Simulation summary

* Gd(OH)2Cl (P4mm): r²SCAN+rVV10 energy of formation -2.09 eV/atom
* Na2ThS3 (C2/m): the Bethe-Salpeter equation (on r²SCAN's bands) binding energy of the lowest singlet exciton by the Bethe-Salpeter equation 0.576 eV, height of the first bright exciton above the lowest singlet 0.000 meV, total oscillator strength of the first bright exciton 0.40 per nm³, best-polarised oscillator strength of the first bright exciton 1.2 per nm³, height of the lowest singlet exciton above the lowest triplet 244.0 meV
* CuIrS4 (P21/c): r²SCAN volume 15.8 Å³/atom
* AgAs2O6 (C2/m): HSE06 net moment 0.00 μB/atom
* ZrNb4O8 (P6_3/mmc): r²SCAN volume 12.2 Å³/atom
* B2C (P4/mbm): HSE06 energy of formation 0.07 eV/atom
* Tl3CdF5 (P4/nmm): r²SCAN+rVV10 volume 18.7 Å³/atom
* BaBiCuS3 (P4/nmm): r²SCAN density 5.81 g/cm³, energy above competing phases 59 meV/atom, cohesive energy 3.88 eV/atom
* SiH4 (monosilane) (P2_13): r²SCAN+D3 calculated least direct gap 6.96 eV
* cubic BZO: HSE06 calculated least direct gap 4.98 eV, density 6.23 g/cm³, energy above competing phases -65 meV/atom; vs measured: smallest direct gap = 4.89 eV (cubic perovskite, UV-visible transmittance), density = 6.26 g/cm³ (cubic, theoretical density)
* CrWF6 (Fm-3m): r²SCAN largest atomic moment 2.28 μB, magnetisation 0.00 T, lead of parallel spins over the best other order -181 meV per magnetic atom
* IrSBr5 (P-1): HSE06 calculated band gap 1.90 eV
* Ta3CN (P6_3mc): r²SCAN+rVV10 density 15.27 g/cm³, energy above competing phases 109 meV/atom, cohesive energy 8.40 eV/atom, states at Fermi level 0.14 per eV per atom
* Lu2Cd (P6_3/mmc): r²SCAN energy of formation -0.20 eV/atom
* Ba3SrHfSb2Se3 (R3m): HSE06 volume 33.6 Å³/atom
* FeAl3O6 (Pm): HSE06 calculated least direct gap 3.85 eV
* BaPt2O4 (C2/m): r²SCAN+rVV10 energy of formation -1.36 eV/atom
* DyNi4P2 (P4_2/mnm): PBE density 8.38 g/cm³, states at Fermi level 0.76 per eV per atom
* Te2Cl (ditellurium chloride) (C2/m): r²SCAN+D4 volume 32.1 Å³/atom
* KBeF3 (potassium trifluoroberyllate) (Pnma): r²SCAN+rVV10 volume 13.9 Å³/atom
* CsNiI3 (Pm-3m): r²SCAN+rVV10 lead of parallel spins over the best other order -260 meV per magnetic atom
* FeIr4Al3 (I41/amd): r²SCAN density 13.96 g/cm³, energy above competing phases 11 meV/atom, cohesive energy 6.32 eV/atom, states at Fermi level 0.47 per eV per atom
* Mn9O10 (P2): r²SCAN+U calculated band gap 0.76 eV
* AgFe3Se5 (C222_1): r²SCAN energy of formation -0.31 eV/atom
* LaPtGe (I4_1md): r²SCAN volume 23.1 Å³/atom
* AgCuCl4 (P2_1/c): rev-vdW-DF2 net moment 0.00 μB/atom
* TlMoF8 (I-4m2): r²SCAN+U density 6.10 g/cm³
* LaHfTa2N5 (Cmcm): PBE net moment 0.00 μB/atom
* RaBaGe (Pnma): HSE06 volume 41.4 Å³/atom
* Fe4SiO5(PO4)F (C2): a study of an altermagnet's splitting in HSE06 (with r²SCAN+U's k-mesh correction) (remark: from a coarse k-mesh) mean altermagnetic splitting in HSE06 0.170 eV
* MgMn2As2 (P4_2/nmc): r²SCAN largest atomic moment 3.97 μB, magnetisation 0.00 T, lead of parallel spins over the best other order -431 meV per magnetic atom
* Li2CaSc2O5 (Cm): HSE06 energy of formation -3.06 eV/atom